C2SiW (#186), under an applied pressure of 5 GPa by PET-OMat-S (machine-learned potential) → volume 11.5 Å³ per atom
zinc-blende GeSn, under an applied pressure of 3 GPa by DFT (PBE) → volume 28.2 Å³ per atom
MgMnOSe (Pm), on the lattice of MgMnOS by DFT (PBEsol) → net moment 0.00 μB per atom
O5Pb2W (#12) by PBE0@PBE → calculated band gap 4.75 eV [experimental value: optical gap = 3.9 eV (at an unstated temperature, by ultraviolet and visible reflectance, on a powder)]
ZrHfGe2 (Pmmn), on the lattice of ZrTiGe2 by DFT (PBE) → density of states within about 0.4 eV of the Fermi level 0.397 states/eV per atom
Cu2Si4TaY (#99) by DFT (PBE) → density of states within about 0.2 eV of the Fermi level 0.280 states/eV per atom
Pt5CoSi2Ge (Pm) by MACE-MPA-0 (machine-learned potential) → lowest optical phonon at the zone centre (negative if imaginary) 45.48 cm⁻¹
calcite-type iron carbonate, moments aligned ferromagnetically by HSE03 → calculated band gap 0.00 eV
CoFeNiPt (#99) by EAM (force field) → volume 11.5 Å³ per atom
O4SiSn (#166) by rigid-ion Morse (force field) → volume 22.5 Å³ per atom
Al2BiSb (#160) by WC → calculated smallest direct gap 0.461 eV
AsTe (#225) by r2SCAN meta-GGA → volume 25.7 Å³ per atom